| Compound | Space group | Theory | Remark | Result | lab value |
|---|---|---|---|---|---|
| rhombohedral rubidium hexafluoroantimonate (RbSbF$_6$) | R-3, no. 148 | PBE0 | - | volume 17.7 Å3/atom | - |
| tetragonal TiMn$_4$O$_6$ | I-4, no. 82 | r²SCAN+U | - | largest atomic magnetic moment 4.04 μB; saturation magnetization 0.00 T; ferromagnetic stabilization energy relative to the lowest competing magnetic order -83 meV per magnetic atom | - |
| cubic Rh$_3$Ce | Pm-3m, no. 221 | DFT (r2SCAN) | - | shear modulus of elasticity 76 GPa; Young's modulus 200 GPa | - |
| tetragonal CoMg$_3$O$_4$ | I4/mmm, no. 139 | r²SCAN+U | - | volume 9.4 Å3/atom | - |
| orthorhombic CdIr$_3$Na$_2$Ge$_4$ | C222, no. 21 | DFT (r2SCAN) | - | E$_f$ -0.25 eV per atom | - |
| hexagonal LuAP (LuAlO$_3$) | P6$_3$/mmc, no. 194 | DFT (PBE) | - | E$_f$ -3.20 eV per atom | - |
| Al3AsO6 | R3 | r²SCAN+rVV10 | - | shear modulus of elasticity 49 GPa; Young's modulus 122 GPa | - |
| cubic Rh$_3$GdC | Pm-3m, no. 221 | DFT (r2SCAN) | - | shear modulus of elasticity 76 GPa; Young's modulus 203 GPa | - |
| orthorhombic FeAgOF$_2$ | Ima2, no. 46 | r²SCAN+U | - | largest atomic magnetic moment 3.83 μB; saturation magnetization 0.00 T; ferromagnetic stabilization energy relative to the lowest competing magnetic order -237 meV per magnetic atom | - |
| orthorhombic CuFeO$_5$P | Pnma, no. 62 | r²SCANh | - | largest atomic magnetic moment 3.90 μB; saturation magnetization 0.00 T; ferromagnetic stabilization energy relative to the lowest competing magnetic order -23 meV per magnetic atom | - |
| monoclinic lutetium pyrosilicate (Lu$_2$Si$_2$O$_7$) | C2/m, no. 12 | DFT (r2SCAN) | - | crystal density 6.24 g/cc; signed distance to the hull of all other phases (positive above) -28 meV atom⁻¹; cohesive energy (E$_{coh}$) 6.93 eV per atom | density 6.02 g/cm³ (type C (monoclinic), powder, 293 K, pycnometer) |
| K3TaSe6 | P-42m | DFT (r2SCAN) | - | crystal density 3.93 g/cc; signed distance to the hull of all other phases (positive above) 42 meV atom⁻¹; cohesive energy (E$_{coh}$) 3.58 eV per atom | - |
| orthorhombic HfSCl | Pmmn, no. 59 | DFT (r2SCAN) | - | crystal density 6.01 g/cc; signed distance to the hull of all other phases (positive above) 27 meV atom⁻¹; cohesive energy (E$_{coh}$) 5.41 eV per atom; electronic density of states at the Fermi level N(E$_F$) 0.33 per eV per atom | - |
| trigonal Ag$_4$KF$_3$ | P-3m1, no. 164 | DFT (r2SCAN) | - | volume 18.4 Å3/atom | - |
| tetragonal W$_2$EuSi$_2$C | P4/mmm, no. 123 | DFT (r2SCAN) | - | magnetization M 1.10 μB/atom | - |
| tetragonal CrTl$_2$Br$_4$ | P4/mmm, no. 123 | DFT (r2SCAN) | - | magnetization M 0.00 μB/atom | - |
| rhombohedral WMnLiCl$_6$ | R3, no. 146 | r²SCAN+U | the magnetic order is undecided | largest atomic magnetic moment 4.49 μB; saturation magnetization 0.11 T; ferromagnetic stabilization energy relative to the lowest competing magnetic order -5 meV per magnetic atom | - |
| monoclinic Na$_2$Cs$_4$Se$_3$ | C2/m, no. 12 | DFT (PBE) | - | volume 39.8 Å3/atom | - |
| Na3Tc2PdAs3 | P21/m | DFT (r2SCAN) | the magnetic order is undecided | ferromagnetic stabilization energy relative to the lowest competing magnetic order 1 meV per magnetic atom | - |
| monoclinic TcO$_2$·2H$_2$O | C2/m, no. 12 | r²SCAN+rVV10 | - | magnetization M 0.00 μB/atom | - |
| cubic copper(II) hexafluorozirconate | - | DFT (r2SCAN) | - | E$_f$ -3.16 eV per atom | - |
| Th3SiN | Cmcm | DFT (r2SCAN) | - | magnetization M 0.00 μB/atom | - |
| rhombohedral tetraphosphorus nonaoxide (P$_4$O$_9$) | R3, no. 146 | DFT (PBE) | - | crystal density 1.77 g/cc; signed distance to the hull of all other phases (positive above) 20 meV atom⁻¹; cohesive energy (E$_{coh}$) 5.08 eV per atom | - |
| monoclinic Ge$_5$Sb$_2$Te$_5$ | Pm, no. 6 | r²SCAN+D4 | - | E$_f$ -0.02 eV per atom | - |
| ScSbSe3 | R3m | hybrid DFT (HSE06) | - | theoretical direct band gap 1.27 eV | - |
| monoclinic HgAgAsTe$_3$ | Cc, no. 9 | r²SCAN+rVV10 | - | K$_0$ 28 GPa | - |
| Lu4I5Cl7 | C2 | r²SCAN+rVV10 | - | magnetization M 0.00 μB/atom | - |
| trigonal La$_2$RbF$_7$ | P-3m1, no. 164 | r²SCAN+rVV10 | - | theoretical direct band gap 6.34 eV | - |
| orthorhombic Mn$_2$O$_3$F | Cmcm, no. 63 | r²SCAN+rVV10 | - | largest atomic magnetic moment 3.19 μB; saturation magnetization 0.00 T; ferromagnetic stabilization energy relative to the lowest competing magnetic order -16 meV per magnetic atom | - |
| AgI | Fm-3m | DFT (r2SCAN) | - | volume 28.8 Å3/atom | AgI (P6mm): volume 34.45 Å³/atom (diffraction) |
| Ba2YTaO6 | I4/m | DFT (r2SCAN) | - | driving force (−ΔE) for reaction with solid Si 0.70 eV per Si atom; mass of Si taken up in step 1 relative to initial sample mass 8.1 % | - |
| monoclinic Lu$_3$NaO$_5$ | Cm, no. 8 | r²SCAN+rVV10 | - | volume 13.7 Å3/atom | - |